DFT results

At the PBEsol level, the CuAuTe (0 1 0) surface (Cmcm) (17.7 Å slab) shows a work function Φ of 4.3 eV.

At the PET-OMat-S (machine-learned potential) level, the Zr₂RuFeSe₂ (112̄0) surface (R3m) (4.2 Å slab) shows a γ_surf of 1.1 J m-2.

According to HSE06, a two-dimensional crystal of ordered GeS₀.₂₅Se₀.₇₅ has an EA of 3.1 eV.

At the PET-OMat-S (machine-learned potential) level, Co2Cu (P2/m) shows a lowest optical phonon frequency at Γ (imaginary shown as negative) of 104.1 1/cm.

At the MACE-MPA-0 (machine-learned potential) level, neutral O in an interstitial position in alpha-ZrSi (Pnma) (32-site supercell, μ_Si at the Si-rich limit) shows a formation energy E_f of -2.4 eV.

At the r²SCAN+rVV10 level, a two-dimensional crystal of ordered AlSe₀.₅S₀.₅ (P6₃mc) (3 monolayers) shows a calculated smallest direct gap of 2.789 eV.

At the PBE+D3(BJ) level, spinel ZnIn₂O₄ (Fd3̄m) shows a heat of formation of -1.5 eV atom⁻¹.

In experiments on Fe (bcc, Im-3m), the work function is 4.81 eV (single crystal, (111) face, photoemission). At the PBEsol level, the Fe (1 1 1) surface (Fm3̄m) (9.8 Å slab) (remark: doubtful) shows a work function Φ of 5.3 eV.

At the PBEsol level, ordered AlP₀.₅As₀.₅ (R3m) shows a cell parameter a of 3.945 Å and a lattice parameter c of 19.33 Å.

According to PBE, a neutral Ni vacancy in Ni₂B (I4/mcm) (periodic cell with 24 atoms) has an average displacement of first-nearest-neighbor atoms away from the defect site of -0.031 Å and a maximum atomic displacement in the host lattice of 0.138 Å.

According to PBEsol+D3(BJ), the Al₂GaP₂As (112̄0) surface (P3m1) (5.9 Å slab) has an ionization potential of 5.4 eV.

In the lab, Sr2VO4 (I4/mmm) shows a band gap of 0.2 eV (film, optical conductivity). At the HSE06 level, the layered perovskite Sr₂VO₄ (0 0 1) surface (18.8 Å slab) shows a calculated band gap Eg of 0.0 eV.